Calculated properties

At the GGA-PBE level, Ruddlesden-Popper ZrBa2O4 (remark: without LO-TO splitting) shows a highest Γ-point phonon frequency of 512 cm^-1.

At the GGA-PBEsol level, PdCo2 [#71] (-3% isotropic strain within the (001) plane) shows a DOS within ~0.2 eV of E_F of 1.054 states/eV per atom, a Fermi-surface average of v_F of 2.948 10⁵ m/s, a DOS spin polarization near E_F of -74.07 %, a max. atomic spin moment m_s of 1.727 μ_B and an average in-plane stress (tensile positive) of -11.83 GPa.

At the DFT-LDA level, 3C-carborundum [#216] shows an energy difference ΔE with respect to the R3m phase of 1.16 meV atom⁻¹.

According to GGA-PBE, NbVSe4 [#65] (-1% isotropic strain within the (001) plane) has a DOS within ~0.2 eV of E_F of 0.722 states/eV per atom, a DOS spin polarization near E_F of 18.61 % and a max. atomic spin moment m_s of 0.617 μ_B.

According to GGA-PBEsol, Cu2ClI [#156] has a m_h* (harmonic average over directions) of 0.443 m_0.

At the GGA-PBE level, lithium niobite (LiNbO2) (-0.5% isotropic strain within the (0001) plane) shows a static dielectric constant ε_0 of 15.5.

According to GGA-PBEsol, ZnMn2Te3 [#164] (uniaxial [0001] strain of -1.5%) has a cell parameter a of 3.925 Å, a c-axis length of 9.792 Å, a crystal density of 7.093 g cm⁻³, an average nearest-neighbour interatomic distance of 2.779 Å, a shortest Mn–neighbor distance in the first coordination shell of 2.764 Å and a distance from manganese to the furthest atom in its first coordination sphere of 2.765 Å.

According to GFN1-xTB (tight binding), zinc-blende GaAs [F-43m] (-1.5% biaxial strain in the (001) plane) (remark: without LO-TO splitting) has a highest Γ-point phonon frequency of 219 cm^-1. As measured, unstrained GaAs (F-43m) has a highest zone-centre phonon of 269.1 cm⁻¹ (polycrystal, 295 K, micro-Raman).

At the PET-MAD-S 1.6 (machine-learned potential) level, Au (gold) [#229] shows a total energy with respect to the face-centered cubic phase of 33.26 meV atom⁻¹.

At the LDA (VWN) level, AlGa3P4 [P-43m] shows a m_h* (harmonic average over directions) of 0.243 m_0.

At the PET-OMat-S (machine-learned potential) level, SiO2 (silicon dioxide) [#9] (+3% [010] uniaxial strain, lateral dimensions fixed) shows a strain-induced change in total energy of 2.460 meV atom⁻¹ and a σ_uniaxial (tensile > 0) of 1.522 GPa.

At the rigid-ion Morse (force field) level, TiSi3O8 [#187] (P-6m2 ordering, 50% unlike pairs) shows a volume per atom of 18.5 A^3/atom.

At the PET-MAD-S 1.6 (machine-learned potential) level, omega-Nb [P6/mmm] shows a lowest q = 0 optical phonon frequency ν_opt (minus sign if imaginary) of -148.9 cm^-1.

According to r2SCAN meta-GGA, HfZrNbN3 [Imm2] has a DOS within ~0.2 eV of E_F of 0.312 states/eV per atom.

At the GGA-PBE level, NiFeF4 [#65] shows a crystal density of 4.380 g cm⁻³, an average nearest-neighbour interatomic distance of 2.011 Å, a cell parameter a of 6.667 Å, a unit-cell edge length b of 6.754 Å, a c-axis length of 3.208 Å and a mean bond length between the Ni site and its 6 nearest neighbours of 2.068 Å.

According to GGA-PBEsol, ZnCdSSe [#8] has a crystal density of 5.075 g cm⁻³, an average nearest-neighbour interatomic distance of 2.404 Å, a cell parameter a of 7.015 Å, a unit-cell edge length b of 4.050 Å, a c-axis length of 6.653 Å and a lattice parameter β (conventional cell) of 90.00 degrees.

At the GGA-PBEsol level, HgY [#221] shows a formation enthalpy of -0.61 eV/atom.

At the GGA-PBE level, NiRuGeSi [#6] (-2% isotropic strain within the (001) plane) shows a volume per atom of 13.4 A^3/atom.

At the SevenNet-0 (machine-learned potential) level, NbSnSr2O6 [#123] shows a volume per atom of 14.0 A^3/atom.

At the GGA-PBEsol level, NiCo2RuSi8 [#160] shows a DOS within ~0.4 eV of E_F of 0.322 states/eV per atom.

At the DFT-LDA level, NbMo2ReS8 [P-6m2] shows a formation enthalpy of -1.14 eV/atom.

According to optB88-vdW, AgIn2Sn2 [I4/mmm] (remark: without LO-TO splitting) has a highest Γ-point phonon frequency of 110 cm^-1.

According to GGA-PBE, Zn5Pt3 [#25] (+0.75% isotropic strain within the (001) plane) has a DOS within ~0.2 eV of E_F of 0.335 states/eV per atom, a strain-induced change in total energy of 0.911 meV atom⁻¹ and an average in-plane stress (tensile positive) of 1.513 GPa.

According to GGA-PBE, Ga3AsSb2 [#44] has a volume per atom of 27.9 A^3/atom.

According to r2SCAN0, gamma-Ge3N4 [Fd-3m] has a calculated smallest direct gap of 4.493 eV.

According to MACE-MPA-0 (machine-learned potential), monoclinic WO3 [P21/c] (+2.4% biaxial strain in the (100) plane, other dimensions held) (remark: doubtful) has a strain-induced change in total energy of 11.68 meV atom⁻¹ and an average in-plane stress (tensile positive) of 5.715 GPa.

According to PET-OMat-S+D3(BJ) (machine-learned potential), Ga4Se3S [#160] (-0.8% isotropic strain within the (0001) plane) has a strain-induced change in total energy of 1.141 meV atom⁻¹ and an average in-plane stress (tensile positive) of -0.998 GPa.

At the GGA-PBE level, Mo2Ti4CN [#164] (under 4 GPa) shows a cell parameter a of 2.918 Å, a c-axis length of 14.21 Å, a crystal density of 6.490 g cm⁻³, an average nearest-neighbour interatomic distance of 2.276 Å, a shortest N–neighbor distance in the first coordination shell of 2.070 Å and a distance from nitrogen to the furthest atom in its first coordination sphere of 2.070 Å.

At the TASK level, InAlS3 [Cm] (remark: doubtful) shows a CBM effective mass of 0.43 m_0.

At the PET-OMat-S (machine-learned potential) level, TeN2 [P63/mmc] (on the lattice of WN2) (remark: without LO-TO splitting) shows a highest Γ-point phonon frequency of 1488 cm^-1.

According to GGA-PBEsol, an ultrathin sheet of BiSb3Se3Te3 (+1.2% in-plane biaxial strain) (remark: doubtful) has an ionization energy of 5.06 eV.

According to r2SCAN meta-GGA, NiSi2 [Fm-3m] (at 4 GPa) has a volume per atom of 12.7 A^3/atom. Experiment gives NiSi2 (Fm-3m) at ambient pressure a volume of 13.17 Å³/atom (diffraction).